DFT results

At the r2SCAN level, RbTlTi2O5 (Cm) shows a calculated band gap of 3.16 eV.

At the r2SCAN level, Y2Ti3WO12 (P21/c, no. 14) shows a calculated band gap of 3.21 eV.

According to vdW-DF3-opt2, In4NbMoS4 (P-6m2) has a calculated band gap of 0.00 eV.

According to G0W0 with spin-orbit coupling, Sr2YSbO6 (R-3, no. 148) has a calculated band gap of 6.47 eV.

According to r2SCAN, C14 VBe2 (P63/mmc) has a calculated band gap of 0.00 eV.

At the HSE06 level, LuAl3C3 (P63/mmc, no. 194) shows a calculated band gap of 0.70 eV.

At the GW (G0W0 from r2SCAN) level, antimony triiodide (Cc, no. 9) (start: r²SCAN) shows a calculated band gap of 2.50 eV. When SbI3 (R-3) is measured, the band gap is 2.1 eV (single crystal, 295 K, optical absorption).

According to r2SCANh, Sr4Sb2O (I4mm, no. 107) has a calculated band gap of 1.77 eV.

At the r2SCAN+rVV10 level, MgZrRhTl (F-43m) shows a calculated band gap of 0.00 eV.

At the r2SCAN+rVV10 level, TaWO5I (Cm, no. 8) shows a calculated band gap of 0.39 eV.

According to PBE, LiLa2N4(N3) (P-1, no. 2) has a calculated band gap of 0.00 eV.

At the HSE06 level, Ba3TaCuAs4 (P212121, no. 19) shows a calculated band gap of 1.12 eV.

According to HSE06, MgGaGeN3 (P21, no. 4) has a calculated band gap of 3.81 eV.

According to DD-RSH-CAM with spin-orbit coupling, SrZn4O5 (Amm2, no. 38) has a calculated band gap of 4.46 eV.

According to HSE06, PbMgF6 (R-3, no. 148) has a calculated band gap of 5.44 eV.

At the HSE06 level, K(NH3)2NH2 (C2221, no. 20) shows a calculated band gap of 4.01 eV.